Calculated properties

CuFeSb (space group R-3m) by DFT-HSE06 => density of states within about 0.4 eV of the Fermi level 0.357 states/eV per atom, spin polarisation near the Fermi level -22.57 %, largest spin moment on one atom 2.948 μB; vs observed: CuFeSb (P4/nmm): ordered moment 1.5 μB (for Fe, neutron powder diffraction)
IrCu2Al9 (space group P4/mmm), neutral Al-on-Cu antisite, 48-atom cell by DFT-r2SCAN => density of states within about 0.4 eV of the Fermi level 0.334 states/eV per atom